Rb2AgRhI6 in P-3m1; r²SCAN+rVV10 (remark: without LO-TO splitting); maximum zone-center phonon frequency (no LO-TO splitting) 195 1/cm
barium difluoride in P-62m; DFT-r2SCAN (remark: without LO-TO splitting); maximum zone-center phonon frequency (no LO-TO splitting) 348 1/cm [lab value: BaF2 (fluorite, Fm-3m): highest zone-centre phonon = 240.9 cm⁻¹ (single crystal, 300 K, Raman spectroscopy)]
LaPO4 in P21/c; DFT-r2SCAN (remark: without LO-TO splitting); maximum zone-center phonon frequency (no LO-TO splitting) 1085 1/cm [lab value: highest zone-centre phonon = 1092 cm⁻¹ (powder, 295 K, infrared absorption)]
Tl2Te2Se in Pnma; DFT-r2SCAN (remark: without LO-TO splitting); maximum zone-center phonon frequency (no LO-TO splitting) 176 1/cm